Calculated properties

| Compound | Symmetry | System | experimental value | Method | Result |
|---|---|---|---|---|---|
| Ag4 Sc1 Ti1 | P4/mmm | - | - | PBEsol+SOC | density of states within about 0.2 eV of the Fermi level 0.456 states/eV per atom; largest spin moment on one atom 0.433 μB; largest orbital moment on one atom, in size 0.012 μB |
| Rb2CaSnTe4 | I-42m | - | - | r²SCAN | formation energy -1.09 eV per atom |
| Y2Zn17 | R-3m | +2.4% biaxial strain in the (0001) plane | unstrained Y2Zn17 (R-3m): volume = 16.07 Å³/atom (diffraction) | BEEF-vdW | volume 17.1 Å³ per atom |
| barium titanate (BaTiO₃) | P3m1 | - | BaTiO3 (R3m): volume = 12.84 Å³/atom (diffraction) | PBEsol | volume 13.5 Å³ per atom |